Computed values

- CuAu-ordered Ga$_{0.5}$Al$_{0.5}$As: LDA calculated smallest direct gap 0.870 eV
- ordered InSe$_{2.5}$S$_{0.5}$ (space group P1), ε_[001] = -1%, uniaxial: rSCAN calculated smallest direct gap 0.925 eV
- InGaTe3 (space group P21/m): HSE06+D3(BJ) calculated smallest direct gap 0.478 eV
- ordered Cd$_{0.75}$Zn$_{0.25}$Te (space group Amm2), +3% [100] uniaxial strain, lateral dimensions fixed: HLE16 calculated smallest direct gap 1.432 eV
- ordered Cd$_{0.75}$Zn$_{0.25}$S$_{0.5}$Te$_{0.5}$ (space group Pmm2): PBEsol+D3(BJ) calculated smallest direct gap 0.406 eV
- GaAl2N3 (space group Immm), at 6 GPa: DSH calculated smallest direct gap 5.088 eV [observed: GaAl2N3 (alloy, P63mc): band gap = 4.87 eV (film, optical transmittance and reflectance)]
- ordered Mg$_{0.4}$Cd$_{0.6}$S (space group R$\bar{3}$m), +2% biaxial (10$\bar{1}$0) strain at constant perpendicular cell length: SCAN0 calculated smallest direct gap 3.308 eV
- Ba1 Li1 S1 Sc1 Se2 (space group Cmcm), ε$_{biax}$ = +1% in the (100) plane: GW (G0W0@r²SCAN) calculated smallest direct gap 2.892 eV
- S2 Se4 Sn2 Ti1 (space group P3m1): HSE06+D3(BJ) calculated smallest direct gap 1.000 eV
- magnesium orthostannate (space group Cmc2$_{1}$), under an applied pressure of 5 GPa: PBEsol calculated smallest direct gap 2.906 eV
- CuC2N3 (space group Cmcm), +1% biaxial strain in the (010) plane: HISS calculated smallest direct gap 4.686 eV
- strontium hexafluoroplumbate (space group R$\bar{3}$), sheared by +4.5% between the [1$\bar{1}$00] and [11$\bar{2}$0] axes: mTASK calculated smallest direct gap 5.924 eV
- Cl6 Cs1 Pb1 Tl1 (space group P312): PBEsol calculated smallest direct gap 2.189 eV
- Br4 I2 K2 Te1 (space group I4/m): PBEsol calculated smallest direct gap 2.107 eV
- Mg1 O2 Sr1 (space group P3$_{1}$21): r2SCAN calculated smallest direct gap 4.012 eV
- Al1 B1 Ga1 In1 P4 (space group Pm), ε_[001] = -2.4%, uniaxial: HSE06 calculated smallest direct gap 1.264 eV, energy relative to the unstrained cell 5.592 meV/atom, uniaxial stress, positive in tension -3.831 GPa
- O4 Sb1 Sc1 (space group Cmmm), in the ScBiO$_{4}$ lattice: r2SCAN calculated smallest direct gap 1.575 eV
- CaO2 (space group C2/c): LDA calculated smallest direct gap 2.849 eV
- barium hexafluorozirconate (space group Cmme), ε$_{biax}$ = -1.5% in the (001) plane: evGW@r²SCAN calculated smallest direct gap 12.02 eV
- Ba2TlTaO6 (space group Fm-3m): HSE06 calculated smallest direct gap 4.306 eV
- Al1 P1 Se1 Zn1 (space group R3m), ε$_{biax}$ = +0.8% in the (0001) plane: rSCAN calculated smallest direct gap 2.571 eV
- M'-type lutetium tantalate, +2.4% biaxial (100) strain at constant perpendicular cell length: HLE17 calculated smallest direct gap 4.515 eV
- ordered Hg$_{0.5}$Cd$_{0.5}$C$_{2}$N$_{2}$S$_{2}$ (space group I$\bar{4}$), ε_[100] = +3%, uniaxial: SCAN0 calculated smallest direct gap 4.598 eV [observed: unstrained Hg0.5Cd0.5C2N2S2 (I-4): band gap = 3.27 eV]
- Ga1 In2 Na3 O6 (space group P$\bar{3}$1m): GW (G0W0@r²SCAN) calculated smallest direct gap 4.188 eV
- ZrAuIn (space group F-43m): HSE06 calculated smallest direct gap 0.886 eV
- ordered Mg$_{0.25}$Cd$_{0.75}$O (space group Pmmm): HSE06 calculated smallest direct gap 1.371 eV
- Mg2 O3 Zn1 (space group P$\bar{6}$m2): revTPSS calculated smallest direct gap 2.408 eV
- K2HfTeO6 (space group Fm-3m), +1.2% uniaxial strain along [001]: B3PW91 calculated smallest direct gap 4.433 eV
- K1 Na2 O1 P1 S3 (space group Cm), ε$_{biax}$ = +1.5% in the (001) plane: r²SCAN+D3(BJ)-ATM calculated smallest direct gap 3.613 eV
- SnGe3Si6 (space group Imm2), -3% biaxial strain in the (100) plane: HSE06 calculated smallest direct gap 0.154 eV, energy relative to the unstrained cell 24.85 meV/atom, mean in-plane stress, positive in tension -6.273 GPa
- Ag1 As2 Au1 Cs4 (space group C2/m): r²SCAN+D3(BJ)-ATM calculated smallest direct gap 1.215 eV
- Cd1 Cs1 Cu1 Se2 (space group Cmme): r2SCAN calculated smallest direct gap 2.264 eV